Computed values

Sc5GaP6 [P4/mmm]
functional: PET-OMAD-S (machine-learned potential)
remark: without LO-TO splitting
top optical phonon: 324 cm-1

C₃₂H₂₂Br₂O₂ [No. 2], at 2 GPa
functional: HSE06+D3(BJ)
remark: without LO-TO splitting
top optical phonon: 3270 cm-1

HgAl₂O₄ [No. 111]
functional: MACE-MPA-0 (machine-learned potential)
remark: without LO-TO splitting
top optical phonon: 690 cm-1

LiAgSi₂ [No. 187]
functional: optPBE-vdW
remark: without LO-TO splitting
top optical phonon: 645 cm-1

zincblende SiGe
functional: PET-OMat-S (machine-learned potential)
remark: without LO-TO splitting
top optical phonon: 399 cm-1
expt.: Si0.5Ge0.5 (diamond-type random alloy, Fd-3m): highest zone-centre phonon = 490 cm⁻¹ (film, 300 K, Raman scattering)

In₄B₃P₆Sb [No. 160]
functional: PET-OMat-S (machine-learned potential)
remark: without LO-TO splitting
top optical phonon: 695 cm-1

MgMn₄Se₂Te₃ [No. 119]
functional: MACE-MPA-0 (machine-learned potential)
remark: without LO-TO splitting
top optical phonon: 259 cm-1

La₂Pd₄Pt₂Al [No. 12]
functional: PET-OMat-S (machine-learned potential)
remark: without LO-TO splitting
top optical phonon: 368 cm-1

Cs₂MgGeS₄ [No. 121]
functional: PBEsol
remark: without LO-TO splitting
top optical phonon: 378 cm-1

LaAuSeSO8 [P3m1]
functional: SevenNet-l3i5 (machine-learned potential)
remark: without LO-TO splitting
top optical phonon: 1043 cm-1

NiCo₆Ag [No. 123]
functional: EAM (force field)
remark: without LO-TO splitting
top optical phonon: 294 cm-1

La₄AsS₇ [No. 115]
functional: r2SCAN
remark: without LO-TO splitting
top optical phonon: 275 cm-1

Al₇N₅As₂ [No. 160]
functional: MACE-MPA-0 (machine-learned potential)
remark: without LO-TO splitting
top optical phonon: 790 cm-1

ScAuSn₅ [No. 123]
functional: PET-OMAD-S (machine-learned potential)
remark: without LO-TO splitting
top optical phonon: 162 cm-1

AmO₂ [No. 225]
functional: r2SCAN
remark: without LO-TO splitting
top optical phonon: 440 cm-1

Cu₂FeGeSe₄ [No. 31]
functional: MACE-MPA-0 (machine-learned potential)
remark: not the ground state; without LO-TO splitting
top optical phonon: 223 cm-1

Cu3NbSeTe3 [R3m]
functional: MACE-MPA-0+D3(BJ) (machine-learned potential)
remark: without LO-TO splitting
top optical phonon: 287 cm-1

Nb2MoO8 [C2/m]
functional: PET-OMAD-S (machine-learned potential)
remark: without LO-TO splitting
top optical phonon: 925 cm-1

ScNbO₄ [No. 65]
functional: PBEsol
remark: without LO-TO splitting
top optical phonon: 795 cm-1

rocksalt CdO
functional: r2SCAN
remark: without LO-TO splitting
top optical phonon: 270 cm-1
expt.: highest zone-centre phonon = 262 cm⁻¹ (rocksalt, infrared measurements)

HfPo [No. 194]
functional: HSE06
remark: without LO-TO splitting
top optical phonon: 141 cm-1

LiNb₃O₈ [No. 14]
functional: PBEsol
remark: without LO-TO splitting
top optical phonon: 887 cm-1

Mg2SiTe4 [I-42m]
functional: PBEsol
remark: without LO-TO splitting
top optical phonon: 369 cm-1

MgS [No. 186]
functional: PBEsol
remark: without LO-TO splitting
top optical phonon: 411 cm-1
expt.: MgS (Fm-3m): highest zone-centre phonon = 240 cm⁻¹ (infrared spectroscopy)